Computed values

At the DFT-r2SCAN level, monoclinic Sc6As5Te (No. 12) shows a mean atomic volume of 21.3 Å³ per atom.

According to HSEsol, rhombohedral ZnAlAsS (No. 160) has a mean atomic volume of 20.9 Å³ per atom.

At the DFT-r2SCAN level, double perovskite Ba2YBiO6 shows a mean atomic volume of 15.9 Å³ per atom. Experiment gives Ba2YBiO6 (Fm-3m) a volume of 15.73 Å³/atom (diffraction).

According to DFT-r2SCAN, ScHf (P-6m2) has a mean atomic volume of 23.2 Å³ per atom.

According to DFT-r2SCAN, tetragonal Sr3Ta5O15 (No. 127) has a mean atomic volume of 13.3 Å³ per atom.

At the DFT-HSE06 level, MgSnO3 (R3c) shows a mean atomic volume of 11.1 Å³ per atom.

At the DFT-r2SCAN level, Ti2NbC3 (Pnma) shows a mean atomic volume of 10.5 Å³ per atom.

According to DFT-r2SCAN, Sr3RhSn3 (Imm2) has a mean atomic volume of 32.0 Å³ per atom.